Calculated properties

PbB2Se4 (P2_1/c) was studied in HSE06+D3, where its computed least direct gap equals 1.99 eV, its density equals 6.24 g/cm³ and its energy above competing phases equals 6 meV/atom.

CsHPO3F (P-1) was studied in hybrid DFT (HSE06), where its computed least direct gap equals 7.16 eV.

Within hybrid DFT (HSE06), ordered GeSe0.5S0.5 (R3m) is found to have a computed least direct gap of 0.67 eV and a computed band gap with spin-orbit coupling of 0.67 eV. Measurements on GeSe0.5S0.5 (alloy, Pnma) find a smallest direct gap of 1.38 eV (polarised absorption and photoreflectance) and a band gap of 1.28 eV (optical absorption).

Rb2As3 (Fmmm) was studied in hybrid DFT (HSE06), where its computed least direct gap equals 0.94 eV.

PtGeSe (Pca2_1) was studied in hybrid DFT (HSE06), where its computed least direct gap equals 1.48 eV and its computed band gap with spin-orbit coupling equals 0.87 eV.

Within hybrid DFT (HSE06), In2Ba3O5F2 (I4/mmm) is found to have a computed least direct gap of 4.30 eV.

Within hybrid DFT (HSE06), HP-Bi2O3 (P31c) is found to have a computed least direct gap of 2.73 eV, a density of 9.48 g/cm³ and an energy above competing phases of 51 meV/atom. In the lab, Bi2O3 (α (bismite), P21/c) shows a density of 9.371 g/cm³ (298 K, X-ray density). In the lab, Bi2O3 (β, tetragonal, P-421c) shows a band gap of 2.58 eV.

Within hybrid DFT (HSE06), Hg2GeSe4 (I-4) is found to have a computed least direct gap of 1.24 eV. In experiments on it, the band gap is 1.17 eV (low-temperature tetragonal).